GePb₂Sn [P-6m2]
functional: DFT (r2SCAN)
mean atomic volume: 34.8 Å³ per atom

As₂OsZn [R3m]
functional: MACE-MPA-0 (machine-learned potential)
mean atomic volume: 22.8 Å³ per atom

AuCoLa₂Sb₄ [P-4m2], (001)-plane biaxial strain: +1.5%
functional: DFT-LDA
mean atomic volume: 24.2 Å³ per atom

antiferrodistortive strontium titanate
functional: PET-OMAD-S (machine-learned potential)
mean atomic volume: 11.7 Å³ per atom
lab value: volume = 11.84 Å³/atom (diffraction)

AsFe₂Ga [P2₁]
functional: MACE-MPA-0 (machine-learned potential)
mean atomic volume: 12.9 Å³ per atom

Ge₆Si₅Sn [Pmm2], +1.5% [010] uniaxial strain
functional: GFN1-xTB (tight binding)
mean atomic volume: 23.9 Å³ per atom

CuO₆Sn₂Zn₃ [Pmm2], at a pressure of 6 GPa
functional: PBE+D3(BJ)
mean atomic volume: 12.4 Å³ per atom

MoReS₄ [P-6m2]
functional: PBE+D3(BJ)
mean atomic volume: 17.0 Å³ per atom

B₁₃Si₂ [R-3m]
functional: DFT (PBE)
mean atomic volume: 9.0 Å³ per atom

alpha-Ta5Si3 [I4/mcm], +1% biaxial strain in the (001) plane
functional: SevenNet-l3i5 (machine-learned potential)
mean atomic volume: 16.2 Å³ per atom
lab value: unstrained Ta5Si3 (I4/mcm): volume = 15.76 Å³/atom (diffraction)

CuHf₅Sn₃ [P6₃/mcm], (0001)-plane biaxial strain: -1%
functional: DFT (r2SCAN)
mean atomic volume: 20.1 Å³ per atom

Ba₂O₆SnTi [P4/mmm], +0.5% [100] uniaxial strain
functional: DFT (PBEsol)
mean atomic volume: 13.4 Å³ per atom

In₄MgO₈Zn [F-43m], at a pressure of 3 GPa
functional: DFT (PBE)
mean atomic volume: 12.9 Å³ per atom

B20 ruthenium monosilicide
functional: PET-MAD-S 1.6 (machine-learned potential)
mean atomic volume: 13.1 Å³ per atom

ringwoodite (magnesium orthosilicate)
functional: DFT (PBE)
mean atomic volume: 9.7 Å³ per atom
lab value: volume = 9.36 Å³/atom (diffraction)

O₆Pb₂SnZr [I4mm]
functional: DFT (PBEsol)
mean atomic volume: 14.0 Å³ per atom

Ge₉Si [I-4m2]
functional: GFN1-xTB (tight binding)
mean atomic volume: 24.1 Å³ per atom

AlMnS₇Sm₃ [P6₃]
functional: DFT (PBE)
mean atomic volume: 21.6 Å³ per atom

Cu2InGaSe4 [I-4], +3% uniaxial strain along [001]
functional: vdW-DF
mean atomic volume: 26.5 Å³ per atom

fluorite-type LaH2 [Fm-3m], +1.5% uniaxial strain along [001]
functional: DFT (PBEsol)
mean atomic volume: 14.7 Å³ per atom
lab value: unstrained LaH2 (Fm-3m): volume = 15.09 Å³/atom (diffraction)

Au₂CuIn [P3m1]
functional: DFT (PBEsol)
mean atomic volume: 17.0 Å³ per atom

HfO₈TiZr₂ [I-42m], (110)-plane biaxial strain: +1.5%
functional: PET-OMat-S (machine-learned potential)
mean atomic volume: 11.3 Å³ per atom

Cu2GaAlS4 [I-4]
functional: PET-OMat-S (machine-learned potential)
mean atomic volume: 18.9 Å³ per atom

GePdPtSi [Pmn2₁]
functional: MACE-MPA-0 (machine-learned potential)
mean atomic volume: 15.8 Å³ per atom